Simulation summary

* rhombohedral AgAlTe2 (R3m), constrained to the AgGaTe2 lattice: rev-vdW-DF2 computed energy gap 0.0 eV [experimental value: unstrained AgAlTe2 (I-42d): band gap = 2.3 eV]
* CoNiCu (P3m1), +1.5% biaxial strain in the (10-10) plane, other dimensions held: DFT-LDA average nearest-neighbor distance ⟨dNN⟩ 2.423 angstrom, d_min(Ni–first shell) 2.412 angstrom, maximum distance from Ni to its first-shell neighbors 2.518 angstrom
* cubic LiYCu4 (F-43m): DFT-LDA lowest zone-centre optic mode frequency (negative when imaginary) 136.2 1/cm
* cubic perovskite CsCdF3, -2% uniaxial strain parallel to [110]: PET-MAD-S 1.6+D3(BJ) (machine-learned potential) (remark: without LO-TO splitting) maximum zone-center phonon frequency (no LO-TO splitting) 408 1/cm
* SrHfTa2O8 (Cm), +1.5% biaxial strain in the (001) plane, other dimensions held: DFT (PBEsol) average nearest-neighbor distance ⟨dNN⟩ 1.980 angstrom, d_min(O–first shell) 1.832 angstrom, maximum distance from O to its first-shell neighbors 2.123 angstrom
* cubic LiSrTiH6 (F-43m), -2% uniaxial strain parallel to [111]: HSE06 hybrid DFT net spin moment 0.1 μ_B/atom
* rhombohedral ordered Sn0.3Si0.7 (R3m): DFT-LDA elastic tensor component C44 45.02 GPa, ν (Hill average) 0.228, empirical-model Hv 7.596 GPa, speed of sound (longitudinal, polycrystalline) 6.013 km/s, speed of sound (shear waves, polycrystal) 3.570 km/s, ΘD (elastic) 412.4 K
* tetragonal K2ZnH2Br2 (P4/mmm): HSE03 computed energy gap 1.7 eV
* hexagonal ScNi5 (P6/mmm), +1.2% (10-10) biaxial strain: SevenNet-0 (machine-learned potential) V/N 13 A^3/atom [experimental value: unstrained ScNi5 (P6/mmm): volume = 12.34 Å³/atom (diffraction)]
* orthorhombic AgCuO (Cmme): GW (G0W0 from PBE) (remark: doubtful: the step to a band edge, which was taken from another method's bands, may not hold here) computed energy gap 0.8 eV
* rhombohedral ordered Hf0.5Ti0.5O2 (R-3m), under 20 GPa: DFT (PBEsol) mh* (harmonic average over directions) 0.630 mₑ
* trigonal MoTiS2Se2 (P3m1): rev-vdW-DF2 ΔEf -0.9 eV atom⁻¹
* tetragonal Sr2IrO4 (I4/mmm): r2SCAN meta-GGA V/N 14 A^3/atom [experimental value: Sr2IrO4 (I41/acd): volume = 13.89 Å³/atom (diffraction)]
* Sr6SiGeO2 (Imm2): SevenNet-l3i5 (machine-learned potential) V/N 26 A^3/atom
* monoclinic ZrNb2MoN4 (P2/m), +1.6% uniaxial strain parallel to [010]: DFT (PBEsol) N(E) within ~0.2 eV of EF 0.290 states/eV per atom, ΔE vs. the undeformed cell 3.218 meV atom⁻¹, uniaxial normal stress (compression negative) 5.937 GPa
* L12 Ni3Pt (Pm-3m): SevenNet-0 (machine-learned potential) (remark: without LO-TO splitting) maximum zone-center phonon frequency (no LO-TO splitting) 231 1/cm
* 3R-MoS2 (R3m): non-SCC DFTB+LJ (tight binding) mh* (harmonic average over directions) 0.650 mₑ [experimental value: MoS2 (2H, P63/mmc): hole mass = 0.8 m_e (in the basal plane, 20 K, ARPES)]
* 21R-SiC (R3m): PET-MAD-S 1.6 (machine-learned potential) ΔEf -0.3 eV atom⁻¹ [experimental value: SiC (β, cubic, F-43m): formation enthalpy = -65.3 kJ/mol (298 K)]
* rock-salt InN (Fm-3m): DFT-LDA (remark: without LO-TO splitting) maximum zone-center phonon frequency (no LO-TO splitting) 285 1/cm [experimental value: InN (F-43m): highest zone-centre phonon = 457 cm⁻¹ (film, Raman scattering)]
* orthorhombic ordered Mn2Ga0.5Al0.5B2 (Cmmm), -1% (010) biaxial strain: DFT (PBEsol) computed energy gap 0.0 eV
* tetragonal SiO2 (I41/amd), uniaxial [100] strain of -2.4%, laterally clamped: r2SCAN meta-GGA computed energy gap 7.0 eV [experimental value: unstrained SiO2 (phase not stated): band gap = 9.0 eV (300 K)]
* HfZr2S5Se (P3m1): DFT (PBE) mh* (harmonic average over directions) 0.296 mₑ
* orthorhombic K2Te3 (Pnma), +2.4% [010]/[001] shear strain: DFT (PBEsol) mh* (harmonic average over directions) 1.260 mₑ, ΔE vs. the undeformed cell 0.439 meV atom⁻¹, shear stress component 0.167 GPa
* hexagonal MgS (P63mc), ε_biax = -2.25% in the (11-20) plane, all other strains zero: DFT-LDA CBM effective mass 0.24 mₑ
* tetragonal SiCO4 (P4/nbm): r2SCAN+rVV10 CBM effective mass 0.31 mₑ
* orthorhombic Co2Pt3Ni3 (Pmmm): MACE-MPA-0 (machine-learned potential) ΔEf -0.1 eV atom⁻¹
* RuFe2Pd (P4/mmm): DFT (PBE) (remark: doubtful) V/N 14 A^3/atom
* rhombohedral YIn2GaO6 (R3): MACE-MPA-0 (machine-learned potential) Voigt–Reuss–Hill shear modulus 62.19 GPa, VRH-averaged elastic modulus E 164.7 GPa, elastic tensor component C11 266.4 GPa, elastic tensor component C12 135.6 GPa, elastic tensor component C13 102.0 GPa, elastic tensor component C33 209.6 GPa
* cubic Ba2TiReO6 (Fm-3m), constrained to the Sr2TiReO6 lattice: r2SCAN meta-GGA N(E) within ~0.2 eV of EF 0.423 states/eV per atom
* LiPt4Au2Cd (Pmmm), +2.4% biaxial strain in the (001) plane, other dimensions held: WC computed energy gap 0.0 eV
* tetragonal Mn6PtNiN2 (P4/mmm): LDA (VWN)+SOC N(E) within ~0.2 eV of EF 1.168 states/eV per atom
* Ni3Al4 (C2/m), -0.5% uniaxial strain along [001]: DFT-LDA V/N 13 A^3/atom